{"formula": "C2CdN4Zn", "sg": "R-3m", "case": "periodic 1/1 multilayer", "xc": "r²SCAN", "volume per atom [Å^3/atom]": 11.9}
{"formula": "S2Sn", "sg": "I-42d", "xc": "r²SCAN", "isotropic shear modulus μ (Hill approximation) [GPa]": 8.31, "VRH Young's modulus [GPa]": 20.94, "single-crystal elastic constant C11 [GPa]": 26.32, "single-crystal elastic constant C12 [GPa]": 1.50, "single-crystal elastic constant C13 [GPa]": 18.26, "single-crystal elastic constant C33 [GPa]": 30.43}
{"formula": "Bi2Cd2KNa", "sg": "P-3m1", "xc": "WC", "DOS within ~0.4 eV of E_F [states/eV per atom]": 0.127}
{"formula": "Cu4MgPd6Zn", "sg": "P-3m1", "case": "periodic 1/1 multilayer", "xc": "MS-B86bl", "remark": "doubtful: it includes the strain energy of another functional's geometry", "formation energy from the elements [eV per atom]": -0.34}
{"formula": "Co2AgSn", "sg": "P4/mmm", "xc": "DFT-LDA", "theoretical bandgap energy [eV]": 0.00}
{"formula": "NaO3Ta", "sg": "R3c", "xc": "SCAN", "theoretical bandgap energy [eV]": 3.61, "experimental value": "NaO3Ta (perovskite, Pnma): band gap = 4.0 eV (powder, diffuse reflectance)"}
{"formula": "LaYTa2O8", "sg": "P2", "case": "1 + 1 superlattice", "xc": "CAM-B3LYP", "theoretical bandgap energy [eV]": 8.83}
{"formula": "AlAg", "sg": "P-6m2", "case": "3 + 3 superlattice", "xc": "r²SCAN", "DOS within ~0.4 eV of E_F [states/eV per atom]": 0.313}
{"formula": "3R-MoSe2", "xc": "DFT-LDA", "volume per atom [Å^3/atom]": 19.6}
{"formula": "Li2NbO4Ta", "sg": "P-6m2", "case": "periodic 1/1 multilayer", "xc": "GGA-PBEsol", "formation energy from the elements [eV per atom]": -2.51}
{"formula": "Cl2CsCu2I", "sg": "P21/m", "xc": "DFT-LDA", "remark": "doubtful: it includes the strain energy of another functional's geometry", "formation energy from the elements [eV per atom]": -1.06}
{"formula": "Ba2GaHg3Sr2", "sg": "Pmm2", "case": "periodic 1/1 multilayer", "xc": "DFT-LDA", "DOS within ~0.4 eV of E_F [states/eV per atom]": 0.862}
{"formula": "D03 Fe3Ga", "sg": "Fm-3m", "xc": "HSE", "remark": "doubtful: the cells may be in different spin or electronic states, so their differences needn't come from the stated change", "DOS within ~0.4 eV of E_F [states/eV per atom]": 0.491, "spin polarisation in the vicinity of the Fermi level [%]": -54.94, "largest single-site spin moment (m_max) [μ_B]": 3.054, "experimental value": "ordered moment = 2.5 μB (for Fe)"}
{"formula": "InNb2Ta", "sg": "P2/m", "case": "periodic 1/1 multilayer", "xc": "HSE", "formation energy from the elements [eV per atom]": 0.17}
{"formula": "BaSrCd2Bi2H2", "sg": "P21/m", "case": "2 + 2 superlattice", "xc": "r²SCAN", "hole eff. mass (directional harmonic avg.) [mₑ]": 0.324, "median optical transition energy E_med [eV]": 3.078}
{"formula": "Al2As2InN", "sg": "P3m1", "xc": "PET-MAD-S 1.6 (machine-learned potential)", "formation energy from the elements [eV per atom]": -0.46}
{"formula": "rock-salt CdTe", "sg": "Fm-3m", "xc": "r²SCAN-L", "DOS within ~0.4 eV of E_F [states/eV per atom]": 0.447}
{"formula": "HfO4Ta", "sg": "P2/m", "xc": "DFT-LDA", "remark": "doubtful: it includes the strain energy of another functional's geometry", "formation energy from the elements [eV per atom]": -3.15}
{"formula": "AgH4Li3S4", "sg": "P2", "xc": "HSE", "volume per atom [Å^3/atom]": 16.4}
{"formula": "Al2Ru3W", "sg": "Cmmm", "xc": "vdW-DF", "DOS within ~0.4 eV of E_F [states/eV per atom]": 0.285}
{"formula": "Mg2P2Sr", "sg": "I4/mmm", "xc": "RPA@r²SCAN", "formation energy from the elements [eV per atom]": -1.03}
{"formula": "AlNbTaW", "sg": "P4mm", "case": "periodic 1/1 multilayer", "xc": "GGA-PBEsol", "theoretical bandgap energy [eV]": 0.00}
{"formula": "AsNi2Se2", "case": "isolated sheet, double layer, interlayer rotation 180°, Se–Se eclipsed across the interface", "xc": "MVS", "DOS within ~0.2 eV of E_F [states/eV per atom]": 0.480}
{"formula": "Al2IrPt", "sg": "R-3m", "case": "periodic 4/4 multilayer", "xc": "r²SCAN", "formation energy from the elements [eV per atom]": -1.01}
{"formula": "Cu2Ga2HfZr", "sg": "P-3m1", "case": "periodic 1/1 multilayer", "xc": "r²SCAN", "volume per atom [Å^3/atom]": 16.2}
{"formula": "BCrMo", "sg": "P4/mbm", "case": "periodic 1/1 multilayer", "xc": "HSE", "DOS within ~0.4 eV of E_F [states/eV per atom]": 0.477}
{"formula": "La2S3", "sg": "P21/m", "xc": "TPSSh", "theoretical bandgap energy [eV]": 1.48, "experimental value": "La2S3 (phase not stated): band gap = 2.77 eV"}
{"formula": "AsBa2BiCu2", "sg": "P-6m2", "case": "periodic 1/1 multilayer", "xc": "rev-vdW-DF2", "DOS within ~0.4 eV of E_F [states/eV per atom]": 0.286}
{"formula": "Ca2SiGeO6", "sg": "R-3m", "case": "2 + 2 superlattice", "xc": "r²SCAN", "hole eff. mass (directional harmonic avg.) [mₑ]": 0.921}
{"formula": "Ge2SnPbC2", "sg": "Imm2", "case": "1 + 1 superlattice", "xc": "r²SCAN", "remark": "doubtful: it includes the strain energy of another functional's geometry", "formation energy from the elements [eV per atom]": 0.79}
{"formula": "Ca2MoO8Se", "sg": "I-4", "case": "periodic 1/1 multilayer", "xc": "HSE", "remark": "doubtful", "hole eff. mass (directional harmonic avg.) [mₑ]": 3.973}
{"formula": "NiPtTi4", "sg": "P4/mmm", "case": "periodic 1/1 multilayer", "xc": "HSE", "DOS within ~0.4 eV of E_F [states/eV per atom]": 0.506}